First-principles data

Measurements on SrTiO3 (I4/mcm) find a volume of 11.84 Å³/atom (diffraction). At the DFT-PBE level, tetragonal strontium titanium oxide shows an average volume per atom of 12.2 Å3/atom.

At the PW91 level, trigonal barium strontium niobium oxide Ba3SrNb2O9 (P-3m1, #164) shows a heat of formation of -3.03 eV atom⁻¹.

According to PBE+U, a (010) slab of monoclinic ZrTiO4 (zirconium titanate) (P21/m, #11) (3.8 Å thick film) (remark: doubtful: it includes the strain energy of another functional's geometry) has a surface formation energy of 0.45 J m-2.

According to DFT-PBEsol, NaYSeS (Cm) has a heat of formation of -1.81 eV atom⁻¹.